Calculated properties

Nb-Pt compound Nb3Pt2 in I4/mmm
functional: DFT-HSE06
remark: without LO-TO splitting
maximum zone-center phonon frequency (no LO-TO splitting): 244 cm^-1

Cu3Au-type Pt3Cd, -0.8% (001) biaxial strain
functional: DFT-r2SCAN
remark: without LO-TO splitting
maximum zone-center phonon frequency (no LO-TO splitting): 191 cm^-1

Ca3Al2As4 (calcium aluminum arsenide) in C2/c, +1.2% (010) biaxial strain
functional: DFT-HSE06
remark: without LO-TO splitting
maximum zone-center phonon frequency (no LO-TO splitting): 365 cm^-1

Si5GeSn4 in I-4m2, at 4 GPa
functional: DFT-r2SCAN
remark: without LO-TO splitting
maximum zone-center phonon frequency (no LO-TO splitting): 388 cm^-1

CaSrMgMoO6 in F-43m
functional: PET-MAD-S 1.6 (machine-learned potential)
remark: without LO-TO splitting
maximum zone-center phonon frequency (no LO-TO splitting): 863 cm^-1

ZnSiO3 in R3c
functional: MACE-MPA-0+D3(BJ) (machine-learned potential)
remark: without LO-TO splitting
maximum zone-center phonon frequency (no LO-TO splitting): 821 cm^-1

rock-salt ScN in Fm-3m, +3% biaxial strain in the (110) plane
functional: DFT-r2SCAN
remark: without LO-TO splitting
maximum zone-center phonon frequency (no LO-TO splitting): 277 cm^-1
measured: ScN (Fm-3m): highest zone-centre phonon 340.7 cm⁻¹ (film, spectroscopic ellipsometry)

Cs2RbPF6 in Fm-3m
functional: DFT-r2SCAN
remark: without LO-TO splitting
maximum zone-center phonon frequency (no LO-TO splitting): 476 cm^-1

ordered Hg0.8Cd0.2Se0.2Te0.8 in R3m
functional: Stillinger-Weber (force field)
remark: without LO-TO splitting
maximum zone-center phonon frequency (no LO-TO splitting): 201 cm^-1

Ag3PS4 in Pmn2_1
functional: HISS
remark: without LO-TO splitting
maximum zone-center phonon frequency (no LO-TO splitting): 577 cm^-1

TaS (tantalum sulfide) in R-3m
functional: AM05
remark: without LO-TO splitting
maximum zone-center phonon frequency (no LO-TO splitting): 179 cm^-1

CdY2O4 (cadmium yttrium oxide) in Cmcm
functional: MACE-MPA-0 (machine-learned potential)
remark: without LO-TO splitting
maximum zone-center phonon frequency (no LO-TO splitting): 525 cm^-1

Ba2PdAuP2 (barium palladium gold phosphide) in P-6m2
functional: DFT-HSE06
remark: without LO-TO splitting
maximum zone-center phonon frequency (no LO-TO splitting): 240 cm^-1

Hf2V2C3N in Pmmm
functional: PET-OMat-S (machine-learned potential)
remark: without LO-TO splitting
maximum zone-center phonon frequency (no LO-TO splitting): 788 cm^-1

A15 W, -0.75% (001) biaxial strain
functional: PET-OMat-S (machine-learned potential)
remark: without LO-TO splitting
maximum zone-center phonon frequency (no LO-TO splitting): 245 cm^-1

ordered Ge0.625Si0.375 in Cm, +2% (010) biaxial strain
functional: DFT-PBEsol
remark: without LO-TO splitting
maximum zone-center phonon frequency (no LO-TO splitting): 392 cm^-1